First-principles data

crystal & space group & case & method & result & experimental value \\
\hline
Ta3Pd7Au2 & I4/mmm & - & DFT (r2SCAN) & calculated bandgap 0.00 eV & - \\
α-PbAlO(BO3) & - & - & DFT (r2SCAN) & average volume per atom 11.6 Å³/atom & volume = 11.33 Å³/atom (diffraction) \\
Hf6Al7(20-25) surface & R-3m & - & DFT (r2SCAN) & WF 3.83 eV & - \\
BaGa2O4 & P6_322 & - & hybrid DFT (HSE06) & calculated min. direct gap 4.82 eV & - \\
In2SnI8 & C2/m & - & r2SCAN+rVV10 & net magnetization 0.00 μ_B/atom & - \\
Ti3W2O12 & Pbcn & - & hybrid DFT (HSE06) & average volume per atom 16.4 Å³/atom & - \\
β-Nb2C & P-31m & - & DFT (r2SCAN) & density ρ 7.80 g/cm^3; cohesive energy (E_coh) 7.40 eV/atom; N(EF) 0.367 per eV per atom & Nb2C (Fe2N type, P63/mmc): density = 7800 kg/m³, or 7.8 g/cm³; Nb2C (hexagonal, P63/mmc): cohesive energy = 8.1 eV per atom (atomization energy from thermochemical data at 298 K) \\
NaMg2Si3O8(OH) & P-1 & (100) surface & DFT (r2SCAN) & IP 7.43 eV & - \\
Bi3TeS6 & P2_1/m & - & r2SCAN+rVV10 & net magnetization 0.00 μ_B/atom & - \\
CaAu2Si(1 3 1) surface & Cmcm & - & DFT (r2SCAN) & surface energy σ 0.79 J/m2 & - \\
Co3Ni2 & R-3m & S interstitial & DFT (r2SCAN) & S–host binding energy for a single guest atom -1.89 eV; excess volume of the cell with one added S atom over the pristine cell 18.8 Å3; change in total magnetization of the cell upon insertion of one S atom -1.29 Bohr magnetons & - \\
(H3O)4HfOsF12 & P-1 & - & r2SCAN+rVV10 & incompressibility 15 GPa & - \\